Calculated properties

r2SCAN+rVV10 predicts that ZnInON [P3m1] has an average volume per atom of 13.8 A^3/atom.

the study of a defect (r2SCAN, against HSE06's band edges) gives an interstitial iron atom in calcium molybdenum oxide (Ca3MoO6) [R-3, #148] an E_form (mid-gap Fermi level, growth conditions favoring the defect) of -0.55 eV and an interstitial E_f at EF = Eg/2 (elemental chemical potential) of -0.55 eV.

r2SCAN meta-GGA predicts that a neutral sulfur-site vacancy in scandium silver sulfide (Sc4AgS2) [Cmcm, #63] has a change in total cell magnetization due to one vacancy of 0.00 Bohr magnetons.

DFT (PBEsol) predicts that Hf2CN [R-3m] has an average volume per atom of 11.8 A^3/atom.

r2SCAN+rVV10 gives calcium telluride (CaTe) [F-43m, #216] a calculated electronic band gap of 3.30 eV. Experiment gives CaTe (Fm-3m) an optical gap of 4.1 eV.

r2SCAN meta-GGA predicts that Ti3ON3 [I-43m] has a calculated electronic band gap of 0.00 eV.

r2SCAN meta-GGA predicts that V2MnTeO7 [P-1, #2] has a magnetization M of 0.64 μ_B/atom.

r2SCAN+rVV10 gives the (110) face of zinc-blende CdSe [F-43m, #216] an EA (semi-local DFT) of 4.94 eV and an ionization potential (semilocal DFT) of 5.96 eV. In experiments on CdSe (hexagonal, P63mc), the electron affinity is 4.95 eV. In experiments on CdSe (wurtzite, P63mc), the ionisation energy is 6.62 eV ((110) face, photothreshold).

r2SCAN+rVV10 predicts that Ba3Pd4Bi4 [Immm] has an average volume per atom of 27.2 A^3/atom.

r2SCAN meta-GGA predicts that RbAg2In3 intermetallic [Cmcm, #63] has a bulk elastic modulus of 41 GPa.

the study of doping limits (r2SCAN, against HSE06's band edges) gives barium vanadium nitride (Ba2VN3) [Cmce, #64] an n-type doping limit below the CBM of -0.63 eV, a p-type doping limit above the VBM of 0.39 eV and a lower of the n-type and p-type doping limits of -0.63 eV.

r2SCAN meta-GGA gives RaGe7N10 [Pc, #7] a bulk elastic modulus of 133 GPa.